2H-tungsten diselenide | rev-vdW-DF2 | CBM effective mass 0.48 mₑ
AuScSn2O6 [Pmm2], at 2.5 GPa | PBEsol | CBM effective mass 0.28 mₑ
MgSnZn2O4 [P-42m], +0.8% uniaxial strain along [001] | PBE+D3 (remark: doubtful) | CBM effective mass 0.52 mₑ
Zn2SnSiO6 [R3], +0.8% biaxial strain in the (0001) plane | PBE+D3(BJ) | CBM effective mass 0.25 mₑ
rock-salt silver bromide [Fm-3m], +1% biaxial strain in the (111) plane, other dimensions held | r2SCAN | CBM effective mass 0.22 mₑ; vs measured: unstrained AgBr (Fm-3m): electron mass 0.2818 m_e (cyclotron resonance)
CsGaSeTe [Fmmm] | RPBE (remark: doubtful) | CBM effective mass 0.49 mₑ
KScSiO4 [P63] | PBEsol | CBM effective mass 0.54 mₑ
Au2GeS3 [Cc] | r2SCAN+rVV10 | CBM effective mass 0.14 mₑ
cubic BaZrO3 [Pm-3m], +2.25% uniaxial strain along [001], other dimensions held | r2SCAN | CBM effective mass 0.53 mₑ
Pb3HfTi2O9 [P4/mmm] | PBEsol | CBM effective mass 0.70 mₑ
K2CdSiSe4 [I-4] | LAK | CBM effective mass 0.30 mₑ
ordered W0.75Mo0.25Se2 [Pmm2], at 6 GPa | GFN1-xTB (tight binding) (remark: doubtful) | CBM effective mass 0.48 mₑ
barium aluminum tantalate [P4/mmm], +5.4% shear strain between [100] and [001] | r2SCAN (remark: doubtful) | CBM effective mass 0.44 mₑ
MgAl2SnO6 [P-3m1], -3% biaxial strain in the (0001) plane, other dimensions held | PBE+D3(BJ) (remark: doubtful: the gap is so narrow that the bands may be inverted) | CBM effective mass 0.38 mₑ
MgSnS2 [P4/nmm] | r2SCAN+rVV10 | CBM effective mass 0.60 mₑ
Be3CS [P3m1] | TPSS (remark: doubtful) | CBM effective mass 0.36 mₑ
zinc-blende tin carbide | SCAN | CBM effective mass 0.08 mₑ
Mo4Se5S3 [Cm], +1% uniaxial strain along [010] | r2SCAN+D3(BJ) (remark: doubtful) | CBM effective mass 0.79 mₑ
Li2VNbO6 [R3], on the lattice of Li2TaNbO6 | PBE (remark: doubtful) | CBM effective mass 1.94 mₑ
SnGeHf2O6, isolated sheet, +1.5% biaxial strain in its plane | PBEsol | CBM effective mass 1.09 mₑ
CdSnO2 [P4/nmm] | LDA | CBM effective mass 0.47 mₑ
MgZn2S2Se [P3m1] | PBEsol | CBM effective mass 0.16 mₑ
ordered WS1.75Se0.25 [Cm] | PBE+D3(BJ) (remark: doubtful) | CBM effective mass 0.49 mₑ
Ba2SrTi3O9 [Pm], +2.4% biaxial strain in the (001) plane | r2SCAN+rVV10 | CBM effective mass 0.69 mₑ
LaYAl2O6 [I-42m], -1.5% biaxial strain in the (001) plane, other dimensions held | PBEsol | CBM effective mass 0.63 mₑ
ZrSnPtSe6 [R3] | rev-vdW-DF2 | CBM effective mass 1.22 mₑ
SnSiC2 [R3m] | optB88-vdW | CBM effective mass 0.32 mₑ
m-hafnium oxide, +2.4% biaxial strain in the (001) plane | PBE | CBM effective mass 1.43 mₑ
KScZr2O6 [Amm2] | r2SCAN | CBM effective mass 1.60 mₑ
NaLiS2 [P3m1], +0.75% biaxial strain in the (0001) plane | PBEsol | CBM effective mass 0.50 mₑ
calcium sulfate [F-43m], +1% uniaxial strain along [111] | PBE | CBM effective mass 0.70 mₑ
Ca2ZrTiO6 [P4/mmm] | PBE+D2 | CBM effective mass 0.62 mₑ